Relaxed structures from a DFT study of Fe on Mo's site in MoTe2 (P63/mmc)

They can include metastable forms and reference structures, such as a clean host or a free molecule. Learned potentials proposed many of the starting structures, and made any amorphous part.

A periodic cell (FeMo17Te36), relaxed in DD-RSH-CAM with forces of up to 0.12 eV/Å left:
54
Lattice="10.6266 0 0 5.3133 9.2029 0 0 0 14.1809" pbc="T T T"
Te 5.312 1.027 1.707
Te 5.337 7.107 1.724
Te 12.394 7.189 1.73
Te 3.549 4.098 1.785
Te 7.132 4.091 1.773
Te 10.634 4.145 1.788
Te 8.886 7.196 1.757
Te 1.683 1.023 1.906
Te 8.945 1.022 1.928
Mo 3.611 2.046 3.543
Mo 6.986 2.066 3.547
Fe 10.645 2.279 3.545
Mo 5.355 5.111 3.545
Mo 8.884 5.18 3.547
Mo 12.406 5.173 3.544
Mo 14.208 8.01 3.543
Mo 7.074 8.051 3.544
Mo 10.65 8.244 3.545
Te 1.679 1.022 5.18
Te 8.943 1.02 5.162
Te 3.549 4.096 5.303
Te 7.132 4.091 5.32
Te 10.639 4.144 5.303
Te 8.885 7.197 5.333
Te 5.308 1.026 5.383
Te 5.336 7.107 5.364
Te 12.396 7.189 5.358
Te 3.549 2.047 8.858
Te 7.099 2.047 8.857
Te 10.637 2.049 8.859
Te 5.326 5.11 8.863
Te 8.868 5.117 8.86
Te 12.41 5.116 8.858
Te 7.094 8.184 8.86
Te 10.64 8.187 8.864
Te 14.183 8.184 8.859
Mo 1.783 1.03 10.636
Mo 5.329 1.036 10.635
Mo 8.872 1.029 10.634
Mo 3.555 4.093 10.635
Mo 7.104 4.093 10.635
Mo 10.643 4.098 10.635
Mo 5.33 7.164 10.635
Mo 8.87 7.167 10.635
Mo 12.418 7.164 10.634
Te 3.55 2.047 12.413
Te 7.099 2.046 12.412
Te 10.636 2.049 12.41
Te 5.325 5.11 12.407
Te 8.868 5.117 12.41
Te 12.41 5.116 12.411
Te 7.095 8.184 12.411
Te 10.642 8.186 12.405
Te 14.183 8.184 12.412

A periodic cell (FeMo17Te36, net moment 2 μB), relaxed in DD-RSH-CAM with forces of up to 0.12 eV/Å left:
54
Lattice="10.6266 0 0 5.3133 9.2029 0 0 0 14.1809" pbc="T T T"
Te 5.337 1.006 1.693
Te 10.612 4.222 1.73
Te 8.89 7.195 1.71
Te 12.379 7.203 1.698
Te 1.812 0.953 1.797
Te 3.511 4.075 1.823
Te 7.109 4.096 1.788
Te 5.325 7.13 1.752
Te 8.906 1.014 1.866
Mo 3.647 1.964 3.544
Mo 7.008 2.03 3.544
Fe 10.71 2.2 3.546
Mo 5.327 5.118 3.545
Mo 8.852 5.237 3.545
Mo 12.353 5.244 3.544
Mo 7.142 8.047 3.545
Mo 14.142 8.066 3.543
Mo 10.642 8.222 3.545
Te 8.905 1.013 5.223
Te 1.813 0.952 5.292
Te 3.511 4.074 5.266
Te 7.109 4.095 5.302
Te 5.325 7.13 5.337
Te 5.338 1.005 5.396
Te 10.614 4.222 5.359
Te 8.892 7.195 5.38
Te 12.382 7.203 5.389
Te 3.551 2.049 8.858
Te 7.099 2.048 8.859
Te 10.639 2.053 8.861
Te 5.322 5.112 8.858
Te 8.862 5.119 8.861
Te 12.41 5.118 8.858
Te 7.091 8.183 8.859
Te 10.637 8.187 8.866
Te 14.184 8.187 8.86
Mo 1.786 1.03 10.635
Mo 5.329 1.036 10.635
Mo 8.873 1.032 10.635
Mo 3.555 4.096 10.635
Mo 7.098 4.095 10.636
Mo 10.641 4.104 10.636
Mo 5.328 7.162 10.635
Mo 8.866 7.166 10.635
Mo 12.417 7.165 10.634
Te 3.551 2.049 12.413
Te 7.099 2.047 12.412
Te 10.639 2.052 12.409
Te 5.322 5.111 12.412
Te 8.862 5.118 12.41
Te 12.411 5.118 12.411
Te 7.092 8.184 12.41
Te 10.639 8.185 12.404
Te 14.183 8.186 12.41

A periodic cell (FeMo17Te36, net moment 4 μB), relaxed in DD-RSH-CAM:
54
Lattice="10.6266 0 0 5.3133 9.2029 0 0 0 14.1809" pbc="T T T"
Te 5.305 0.97 1.631
Te 8.894 7.226 1.658
Te 12.366 7.197 1.675
Te 1.835 0.969 1.79
Te 3.521 4.08 1.81
Te 7.114 4.088 1.836
Te 10.608 4.15 1.85
Te 5.314 7.145 1.763
Te 8.836 1.015 1.869
Mo 6.886 1.945 3.542
Mo 3.687 1.951 3.542
Fe 10.747 1.997 3.539
Mo 5.298 5.133 3.542
Mo 12.403 5.278 3.544
Mo 8.854 5.356 3.547
Mo 7.156 8.071 3.541
Mo 14.091 8.066 3.542
Mo 10.625 8.206 3.542
Te 8.838 1.016 5.213
Te 10.611 4.148 5.23
Te 1.834 0.968 5.295
Te 3.521 4.08 5.275
Te 7.114 4.086 5.251
Te 5.314 7.146 5.32
Te 8.892 7.232 5.428
Te 12.368 7.2 5.41
Te 5.304 0.971 5.454
Te 3.536 2.048 8.858
Te 7.085 2.048 8.857
Te 10.623 2.046 8.855
Te 5.31 5.11 8.851
Te 8.851 5.112 8.856
Te 12.394 5.11 8.854
Te 7.076 8.18 8.86
Te 10.626 8.182 8.867
Te 14.169 8.183 8.854
Mo 1.769 1.028 10.633
Mo 5.316 1.034 10.633
Mo 8.858 1.028 10.632
Mo 3.543 4.096 10.632
Mo 7.084 4.096 10.633
Mo 10.627 4.095 10.631
Mo 5.312 7.157 10.631
Mo 8.854 7.16 10.632
Mo 12.405 7.158 10.631
Te 3.537 2.048 12.407
Te 7.086 2.048 12.409
Te 10.622 2.047 12.408
Te 5.31 5.111 12.412
Te 8.852 5.111 12.408
Te 12.394 5.11 12.409
Te 7.077 8.179 12.404
Te 10.627 8.18 12.397
Te 14.169 8.182 12.407

A periodic cell (FeMo17Te36, net moment 2 μB), relaxed in DD-RSH-CAM:
54
Lattice="10.6266 0 0 5.3133 9.2029 0 0 0 14.1809" pbc="T T T"
Te 5.321 0.981 1.666
Te 8.885 7.184 1.699
Te 12.378 7.189 1.701
Te 1.845 0.96 1.771
Te 3.511 4.075 1.819
Te 7.083 4.091 1.777
Te 10.59 4.183 1.765
Te 5.319 7.153 1.764
Te 8.857 1.037 1.87
Mo 3.658 1.949 3.542
Mo 6.939 2.018 3.543
Fe 10.743 2.09 3.542
Mo 5.319 5.123 3.541
Mo 12.376 5.239 3.542
Mo 8.8 5.254 3.541
Mo 7.157 8.085 3.541
Mo 14.125 8.086 3.542
Mo 10.637 8.198 3.542
Te 8.857 1.036 5.215
Te 1.845 0.957 5.314
Te 3.512 4.074 5.264
Te 7.084 4.092 5.306
Te 10.591 4.183 5.319
Te 5.32 7.153 5.318
Te 5.319 0.978 5.418
Te 8.884 7.183 5.384
Te 12.378 7.187 5.383
Te 3.539 2.045 8.857
Te 7.085 2.046 8.858
Te 10.625 2.045 8.856
Te 5.307 5.111 8.855
Te 8.85 5.11 8.857
Te 12.395 5.11 8.854
Te 7.079 8.177 8.857
Te 10.624 8.18 8.864
Te 14.168 8.182 8.857
Mo 1.773 1.025 10.631
Mo 5.316 1.03 10.633
Mo 8.861 1.027 10.632
Mo 3.541 4.093 10.632
Mo 7.083 4.094 10.632
Mo 10.627 4.095 10.633
Mo 5.313 7.159 10.632
Mo 8.853 7.157 10.632
Mo 12.403 7.157 10.632
Te 3.538 2.044 12.408
Te 7.086 2.045 12.407
Te 10.626 2.044 12.408
Te 5.307 5.11 12.409
Te 8.85 5.11 12.408
Te 12.395 5.11 12.409
Te 7.08 8.177 12.406
Te 10.625 8.177 12.4
Te 14.167 8.181 12.407

A periodic cell (FeMo17Te36, charge -1, net moment 1 μB), relaxed in DD-RSH-CAM with forces of up to 0.10 eV/Å left:
54
Lattice="10.6266 0 0 5.3133 9.2029 0 0 0 14.1809" pbc="T T T"
Te 5.348 0.991 1.645
Te 10.624 4.227 1.742
Te 8.915 7.204 1.678
Te 12.365 7.207 1.67
Te 3.515 4.075 1.84
Te 7.124 4.076 1.805
Te 5.329 7.138 1.776
Te 1.795 0.986 1.872
Te 8.859 0.988 1.855
Mo 3.736 1.93 3.544
Mo 6.961 1.977 3.544
Fe 10.603 2.271 3.547
Mo 5.345 5.114 3.544
Mo 8.863 5.271 3.544
Mo 12.36 5.294 3.544
Mo 7.198 8.028 3.545
Mo 14.087 8.049 3.543
Mo 10.637 8.234 3.545
Te 1.797 0.985 5.222
Te 8.855 0.986 5.234
Te 3.515 4.075 5.248
Te 7.125 4.075 5.282
Te 10.624 4.229 5.348
Te 5.328 7.137 5.313
Te 5.346 0.99 5.443
Te 8.916 7.202 5.411
Te 12.367 7.208 5.418
Te 3.551 2.048 8.856
Te 7.101 2.048 8.859
Te 10.64 2.05 8.857
Te 5.325 5.111 8.853
Te 8.864 5.116 8.86
Te 12.414 5.115 8.858
Te 7.093 8.184 8.857
Te 10.639 8.186 8.867
Te 14.187 8.185 8.858
Mo 1.787 1.03 10.635
Mo 5.33 1.036 10.636
Mo 8.876 1.031 10.635
Mo 3.56 4.095 10.635
Mo 7.098 4.096 10.636
Mo 10.643 4.1 10.634
Mo 5.331 7.159 10.634
Mo 8.867 7.166 10.635
Mo 12.42 7.163 10.634
Te 3.551 2.048 12.415
Te 7.102 2.048 12.414
Te 10.64 2.05 12.413
Te 5.325 5.112 12.417
Te 8.864 5.116 12.41
Te 12.413 5.114 12.411
Te 7.093 8.184 12.412
Te 10.64 8.182 12.403
Te 14.186 8.183 12.41

A periodic cell (FeMo17Te36, charge -1, net moment 3 μB), relaxed in DD-RSH-CAM with forces of up to 0.11 eV/Å left:
54
Lattice="10.6266 0 0 5.3133 9.2029 0 0 0 14.1809" pbc="T T T"
Te 5.303 0.977 1.648
Te 1.837 0.952 1.745
Te 8.881 7.224 1.674
Te 12.373 7.196 1.696
Te 3.506 4.072 1.815
Te 7.116 4.086 1.836
Te 10.591 4.161 1.802
Te 5.314 7.146 1.768
Te 8.864 1.035 1.864
Mo 3.665 1.946 3.542
Mo 6.912 1.941 3.542
Fe 10.777 2.001 3.541
Mo 5.292 5.127 3.542
Mo 8.87 5.343 3.541
Mo 12.382 5.254 3.542
Mo 7.149 8.084 3.543
Mo 14.106 8.09 3.543
Mo 10.623 8.21 3.542
Te 8.865 1.037 5.22
Te 7.117 4.086 5.246
Te 1.837 0.951 5.339
Te 3.506 4.073 5.27
Te 10.592 4.161 5.282
Te 5.314 7.145 5.317
Te 5.305 0.977 5.436
Te 8.882 7.222 5.41
Te 12.374 7.196 5.389
Te 3.537 2.047 8.856
Te 7.084 2.047 8.855
Te 10.624 2.049 8.856
Te 5.309 5.109 8.851
Te 8.851 5.112 8.853
Te 12.393 5.112 8.851
Te 7.076 8.178 8.856
Te 10.623 8.181 8.864
Te 14.169 8.184 8.855
Mo 1.772 1.025 10.631
Mo 5.314 1.032 10.633
Mo 8.858 1.029 10.632
Mo 3.54 4.095 10.632
Mo 7.084 4.095 10.632
Mo 10.627 4.099 10.633
Mo 5.312 7.158 10.632
Mo 8.851 7.159 10.632
Mo 12.404 7.159 10.631
Te 3.536 2.047 12.409
Te 7.085 2.047 12.409
Te 10.625 2.047 12.408
Te 5.309 5.11 12.412
Te 8.85 5.112 12.412
Te 12.394 5.113 12.412
Te 7.077 8.179 12.407
Te 10.625 8.179 12.4
Te 14.168 8.183 12.408

A periodic cell (FeMo17Te36, charge -1, net moment 3 μB), relaxed in DD-RSH-CAM:
54
Lattice="10.6266 0 0 5.3133 9.2029 0 0 0 14.1809" pbc="T T T"
Te 5.319 0.974 1.653
Te 8.896 7.203 1.697
Te 12.373 7.194 1.686
Te 1.78 0.992 1.84
Te 8.831 0.991 1.844
Te 3.518 4.067 1.823
Te 7.12 4.083 1.817
Te 10.624 4.196 1.766
Te 5.32 7.138 1.788
Mo 3.704 1.943 3.549
Mo 6.946 1.966 3.548
Fe 10.575 2.137 3.549
Mo 5.321 5.097 3.549
Mo 8.882 5.272 3.548
Mo 12.395 5.269 3.548
Mo 14.083 8.07 3.549
Mo 10.638 8.209 3.549
Mo 7.181 8.065 3.55
Te 1.779 0.991 5.258
Te 8.829 0.991 5.254
Te 3.518 4.067 5.274
Te 7.12 4.083 5.279
Te 10.625 4.196 5.331
Te 5.32 7.137 5.311
Te 5.319 0.974 5.445
Te 8.897 7.201 5.401
Te 12.374 7.193 5.412
Te 3.541 2.043 8.862
Te 7.088 2.044 8.864
Te 10.629 2.045 8.862
Te 5.314 5.107 8.857
Te 8.855 5.109 8.862
Te 12.399 5.108 8.86
Te 7.081 8.177 8.86
Te 10.627 8.178 8.871
Te 14.174 8.179 8.863
Mo 1.775 1.023 10.638
Mo 5.317 1.029 10.64
Mo 8.863 1.026 10.639
Mo 3.547 4.091 10.639
Mo 7.087 4.093 10.639
Mo 10.631 4.095 10.64
Mo 5.319 7.154 10.639
Mo 8.855 7.157 10.639
Mo 12.407 7.156 10.638
Te 3.54 2.042 12.418
Te 7.089 2.043 12.415
Te 10.629 2.043 12.416
Te 5.313 5.107 12.421
Te 8.854 5.109 12.418
Te 12.4 5.108 12.417
Te 7.082 8.177 12.416
Te 10.629 8.175 12.407
Te 14.174 8.178 12.414
